Simulation summary

MoN2 [P-6m2], ε_biax = +2.25% in the (0001) plane; r²SCAN; calculated direct gap Eg,dir 0.941 eV
La2Pt2IBr [C2/m]; rVV10; bulk modulus 32 GPa
YSi2NbO8 [I-4]; PET-OMat-S+D3(BJ) (machine-learned potential); lowest Γ-point phonon frequency excluding acoustic modes (imaginary reported as negative) 174.2 1/cm; lattice thermal conductivity at 300 K, averaged over x, y and z 9.349 W/(m·K); lattice contribution to the thermal conductivity normal to the c axis at 300 K 11.28 W/(m·K); κL,c(300 K) 5.493 W/(m·K); directionally averaged lattice thermal conductivity at 300 K without isotope scattering 9.360 W/(m·K)
orthorhombic SiS2 [Ibam], +3% uniaxial strain along [100], other dimensions held; rVV10 (remark: without LO-TO splitting); top zone-centre optical mode 589 1/cm [observed: unstrained SiS2 (bulk chain structure of edge-sharing tetrahedra, Ibam): highest zone-centre phonon = 630 cm⁻¹ (Raman)]
Y2In [P63/mmc], +1.2% uniaxial strain along [1-100]; vdW-DF3-opt2; electronic DOS in a window of about ±0.2 eV centered on the Fermi energy 1.427 states/eV per atom
CdCN2 [R-3m]; PET-OMAD-S (machine-learned potential); bulk modulus 92 GPa
Ge5SiN8 [F-43m], ε_biax = +1.5% in the (111) plane; PBEsol; lowest Γ-point phonon frequency excluding acoustic modes (imaginary reported as negative) 138.8 1/cm; lattice thermal conductivity at 300 K, averaged over x, y and z 33.61 W/(m·K); lattice contribution to the thermal conductivity normal to the c axis at 300 K 32.97 W/(m·K); κL,c(300 K) 34.88 W/(m·K); directionally averaged lattice thermal conductivity at 300 K without isotope scattering 35.21 W/(m·K)
SiO2 [Ibam]; PBEsol; relative permittivity εr (electronic contribution, averaged over directions) 2.423; static refractive index n(0) averaged over directions 1.556 [observed: SiO2 (amorphous, fused silica): refractive index = 1.45 (visible); SiO2 (phase not stated): electronic permittivity = 2.3 (from n squared)]
LiAlC2O6 [R-3]; PBEsol; static dielectric constant 8.0
Mg2C [Fm-3m], +2.25% biaxial strain in the (110) plane, other dimensions held; r2SCAN+D4; E_strain 10.01 meV per atom; mean in-plane normal stress in the tension-positive convention 5.117 GPa
RbO2Cl [Cmcm]; r²SCAN (remark: without LO-TO splitting); top zone-centre optical mode 829 1/cm
V2MoO8 [Cmm2]; HSE06; calculated bandgap energy 2.23 eV
Sn7Ge [Cm]; r²SCAN; unit-cell parameter a 16.94 angstrom; unit-cell parameter b 4.553 angstrom; length of lattice vector c 7.887 angstrom; volumetric mass density 5.569 g cm⁻³; mean NN distance 2.755 angstrom; lattice angle β of the conventional cell 117.7 °
Pb3ZnSn2Te6 [Amm2]; PET-OMAD-S (machine-learned potential); formation energy -0.28 eV/atom
PbTiO3 [P21/m]; LDA (remark: doubtful: it includes the strain energy of another functional's geometry); formation energy -2.58 eV/atom [observed: PbTiO3 (P4mm): formation enthalpy = -1195 kJ/mol (298 K)]
Ti4RhPd [P4/mmm]; mBEEF; calculated bandgap energy 0.00 eV
Si5C [P3m1], at 6 gigapascals; HSEsol; electronic DOS in a window of about ±0.2 eV centered on the Fermi energy 0.065 states/eV per atom
Zr4NiGe [I422]; r²SCAN; ρλ along the c-axis 14.33 10⁻¹⁶ Ω m²
SiBiTe3 [P-31m]; PET-OMAD-S+D3(BJ) (machine-learned potential); single-crystal elastic constant C44 20.80 GPa; Poisson's ratio νH in the Hill approximation 0.300
Cs2HgCl [Cmcm]; HSE06; cell volume per atom 49.3 Å3/atom
Mo2Co2PtNi [P4/mmm], on the lattice of Fe2Co2PtNi; r2SCAN+rVV10; electronic DOS in a window of about ±0.2 eV centered on the Fermi energy 0.960 states/eV per atom
Pd2Sn3 [P-3m1]; HISS; electronic DOS in a window of about ±0.2 eV centered on the Fermi energy 0.351 states/eV per atom
Nb4Se3S [P-6m2], at 5 GPa; r²SCAN (remark: without LO-TO splitting); top zone-centre optical mode 383 1/cm
GaN, ε_biax = +1% in the (10-10) plane; PBE0; cell volume per atom 11.5 Å3/atom [observed: unstrained GaN (P63mc): volume = 11.52 Å³/atom (diffraction)]
Li2TlAlSe4 [I-4], ε_biax = -1% in the (001) plane; PBEsol; calculated direct gap Eg,dir 1.490 eV
Ti2RuNiAl2 [P-6m2]; PBEsol+DMFT; long-time d-shell moment in the paramagnet (maximum over sites) 0.196 μ_B; instantaneous d-shell moment (maximum over sites) 1.614 μ_B; QP mass enhancement 1.228
Zr4ZnSnC2 [P-6m2]; HSE06; electronic DOS in a window of about ±0.2 eV centered on the Fermi energy 0.375 states/eV per atom
Cd2Hg2SSeTe2 [Cmm2]; r²SCAN; cell volume per atom 31.2 Å3/atom
Hf2MoCu [Fm-3m]; HSE06 (remark: doubtful: it includes the strain energy of another functional's geometry); formation energy -0.06 eV/atom
HfPd5 [Cmmm]; HSE06; formation energy -0.78 eV/atom
3R-WS2 [R3m], +1.2% uniaxial strain parallel to [11-20]; GFN1-xTB (tight binding) (remark: doubtful: it relaxed to a cell whose proportions differ from the given one's by over 8%); cell volume per atom 17.1 Å3/atom [observed: unstrained WS2 (R3m): volume = 17.74 Å³/atom (diffraction)]
Cd5HgSe2Te4 [C2]; r2SCAN+D3(BJ)-ATM; directional harmonic mean hole mass ⟨1/mh*⟩⁻¹ 0.180 m0; mixing energy relative to Hg3SeTe2 and Cd3SeTe2 in the I-4m2 structure 5.564 meV per atom